First-principles data

monoclinic SnGeS₂ (#8) | PBEsol | volume: 21.5 Å³/atom
cubic CrSi (#198) | CHGNet 0.3.0 (machine-learned potential) | volume: 12.1 Å³/atom; vs lab value: volume = 12.33 Å³/atom (diffraction)
vacancy-ordered double perovskite Cs₂SnI₆, -2% uniaxial strain along [111] | PET-OMat-S (machine-learned potential) | volume: 48.4 Å³/atom; vs lab value: unstrained Cs2SnI6 (Fm-3m): volume = 43.67 Å³/atom (293 K, diffraction)
Al3GaO6 (Cm), -1.5% biaxial strain in the (010) plane | r2SCAN | volume: 9.5 Å³/atom